Computed values

GLLB-SC run on GeSiC2 in P63mc, No. 186 finished: conduction-band effective mass = 0.37 m0
rSCAN run on LiAg2Al in Fm-3m finished: average DOS within approximately ±0.2 eV of the Fermi level = 0.260 states/eV per atom, mean Fermi velocity ⟨vF⟩ = 12.71 10⁵ m/s
SevenNet-0 (machine-learned potential) run on Nb4Co7Cu in P2/m, No. 10 finished: volume = 12.9 A^3/atom
revPBE run on Ti3NiSi8 in Cmmm, No. 65 finished: calculated band-gap energy = 0.00 eV
LDA run on orthorhombic SiS2 in Ibam, -2.25% uniaxial strain along [010] finished: conduction-band effective mass = 0.87 m0
r²SCAN run on YScGaN3 in P3m1 finished: crystal density = 5.757 g/cm3, average nearest-neighbor distance = 2.252 Å, cell length a = 3.248 Å, cell length c = 7.752 Å, ⟨dNN⟩ (Ga site, 6-fold coordination) = 2.209 Å
r²SCAN+D3(BJ) run on 4H-SnS2 finished: calculated Eg^dir = 1.741 eV; vs experiment: SnS2 (P-3m1): smallest direct gap = 2.88 eV (optical measurement)
GGA-PBEsol run on CrTe2, sheet, -1.6% uniaxial strain along a shortest lattice vector finished: average nearest-neighbor distance = 2.653 Å, vertical distance between the top and bottom atoms = 3.314 Å, minimum first-shell distance around Te = 2.653 Å, longest Te bond length in the first coordination shell = 2.665 Å, transverse in-plane strain ε_trans = 0.742 %
rigid-ion Morse (force field) run on Ba2TiZrO6 in P4/mmm, No. 123 finished: volume = 13.9 A^3/atom
GGA-PBE run on Mg2HgZn2Te5 in R3m, No. 160, R3m-type order, 12% pairs of dissimilar atoms finished: energy relative to the R3m ordering with 0% unlike pairs = -0.060 meV atom⁻¹
r²SCAN run on PtTe in P63/mmc, No. 194 (remark: doubtful: it includes the strain energy of another functional's geometry) finished: E − E(R-3m) = 193.4 meV atom⁻¹
GGA-PBE run on CoNi3Si4 in Pmc21 finished: average DOS within approximately ±0.4 eV of the Fermi level = 0.310 states/eV per atom
GGA-PBEsol run on Lu3NiGa5 in P-62m, -1% uniaxial strain along [0001] finished: average DOS within approximately ±0.2 eV of the Fermi level = 0.275 states/eV per atom
GGA-PBEsol run on WReO6, two-dimensional (2D) nanosheet (remark: doubtful) finished: average nearest-neighbor distance = 1.796 Å, minimum first-shell distance around O = 1.678 Å
HSE06@PBE run on CaI2 in Pnnm, +1.6% uniaxial strain along [010] finished: calculated Eg^dir = 4.579 eV
r²SCAN run on HgAlGaSe4 in I-4 finished: volume = 26.1 A^3/atom